{"formula": "Sr2ZrSnO6", "sg": "Fm-3m, no. 225", "xc": "HSEsol", "calculated smallest valence-to-conduction band gap at the same k-point [eV]": 5.727}
{"formula": "BAs", "sg": "P63/mmc, no. 194", "case": "(0001) plane strained biaxially by -0.5%", "expt.": "unstrained BAs (F-43m): volume = 13.63 Å³/atom (diffraction)", "xc": "r2SCAN+rVV10", "volume per atom [Å3/atom]": 18.3}
{"formula": "ordered Hg0.25Zn0.75Se", "sg": "Cm, no. 8", "xc": "DFT-LDA", "remark": "doubtful: it includes the strain energy of another functional's geometry", "formation enthalpy [eV/atom]": -0.52}
{"formula": "BaCdPF", "sg": "P4/nmm, no. 129", "xc": "DFT-LDA", "formation enthalpy [eV/atom]": -1.96}